Pb2Zn3SeTe4 [Imm2] by revPBE+D3 -> theoretical min. direct gap 1.141 eV
InGaO3 [R3c] by DFT-r2SCAN -> theoretical min. direct gap 2.452 eV [experiment: InGaO3 (β-Ga2O3 type, C2/m): band gap 3.3 eV (approximate)]
ordered Mo0.5W0.5O3 [P4mm] by DFT-PBE -> theoretical min. direct gap 0.191 eV
AlSb [F-43m] by SCAN -> theoretical min. direct gap 1.834 eV [experiment: smallest direct gap 2.3 eV (zincblende, 295 K, critical point E0, electroreflectance)]
Rb2PbCdCl6 [P4/mmm], at 4.5 GPa by HSE06@PBE -> theoretical min. direct gap 2.374 eV
rock-salt BaO [Fm-3m], at 1 GPa by GW (G0W0@PBE) -> theoretical min. direct gap 3.249 eV [experiment: BaO (NaCl type, Fm-3m) at ambient pressure: smallest direct gap 3.98 eV (single crystal, 2 K, direct gap at X point)]
InAl2PAs2 [Imm2], -2.4% biaxial strain in the (010) plane by HSE06@PBE -> theoretical min. direct gap 2.097 eV
ZnInAlO4 [Imma] by PBE0@PBE -> theoretical min. direct gap 4.506 eV
ordered Si0.75Ge0.25O2 [R-3], biaxially strained by +3% in the (0001) plane by rev-vdW-DF2 -> theoretical min. direct gap 1.941 eV
Li3BiS3 [R3c], pressurized to 20 GPa by PW91 -> theoretical min. direct gap 2.211 eV
ordered YTa0.5Nb0.5O4 [P2], pressurized to 8 GPa by HSE06@PBE -> theoretical min. direct gap 5.839 eV
PbBrI [P3m1] by DFT (LDA) -> theoretical min. direct gap 2.055 eV
RbCaInP2 [P-4m2], +2.4% biaxial strain in the (001) plane by HSE06@PBE -> theoretical min. direct gap 1.462 eV
WO3 [R-3c] by LDA (VWN) -> theoretical min. direct gap 0.563 eV [experiment: WO3 (P21/c): smallest direct gap 3.5 eV (direct optical gap, photoelectrochemical)]
La2PbHfO6 [R-3] by rev-vdW-DF2 -> theoretical min. direct gap 2.630 eV
ordered Si0.5Ge0.5 [P-3m1] by DFT-HSE06 (remark: doubtful: the step to a band edge, which was taken from another method's bands, may not hold here) -> theoretical min. direct gap 0.800 eV
MgScS2I [I-4m2], biaxially strained by +1.5% in the (001) plane by PBE0 -> theoretical min. direct gap 3.869 eV
4H-SiC [P63mc], uniaxial strain ε = -1% along [11-20] by GFN1-xTB (tight binding) -> theoretical min. direct gap 3.080 eV [experiment: unstrained SiC (cubic, F-43m): smallest direct gap 6.0 eV (300 K)]
ordered Sn0.5Ge0.5O2 [P21/c] by HSE06@PBE -> theoretical min. direct gap 2.438 eV
cubic Rb3Bi, [111] axis strained by +1.5%, remaining dimensions unchanged by DFT-r2SCAN -> theoretical min. direct gap 0.620 eV
GaAlPBi [Pmm2] by r2SCAN+rVV10 (remark: doubtful: the gap is so narrow that the bands may be crossed or inverted) -> theoretical min. direct gap 0.086 eV
ordered Sn0.25Ge0.5Si0.25O2 [Immm], uniaxial strain ε = +3% along [001] by DFT-PBEsol -> theoretical min. direct gap 1.857 eV
Cd2ZnS3 [Imm2] by DFT-r2SCAN -> theoretical min. direct gap 1.807 eV
Sr2ZrTiO6 [Pmna], on the lattice of Sr2HfZrO6 by optB86b-vdW -> theoretical min. direct gap 1.865 eV
LiCu3O2 [R-3m] by r2SCAN+D4 -> theoretical min. direct gap 1.492 eV
ZnSiN2 [P3m1], pressurized to 3 GPa by DFT-PBE -> theoretical min. direct gap 0.691 eV
cubic Ba2BiTaO6 [Fm-3m], -1.5% uniaxial strain along [001] by HSE06@PBE -> theoretical min. direct gap 3.796 eV [experiment: Ba2BiTaO6 (R-3): band gap 3.2 eV (film, 40 nm, optical absorption)]
NaBiCl4, free-standing 2D crystal, biaxial strain ε_∥ = +2% by HSE06@PBE -> theoretical min. direct gap 3.929 eV
CaTlGaN2 [Cm] by DFT-PBE -> theoretical min. direct gap 0.673 eV
Na2TaNbO6 [P4/mmm], -4.5% biaxial strain in the (001) plane, other dimensions held by optB88-vdW -> theoretical min. direct gap 2.291 eV
ordered Cd0.5Zn0.5Se0.25Te0.75 [R3m] by DFT-PBE -> theoretical min. direct gap 0.426 eV
CdHgH3F [Amm2] by DFT-HSE06 -> theoretical min. direct gap 2.917 eV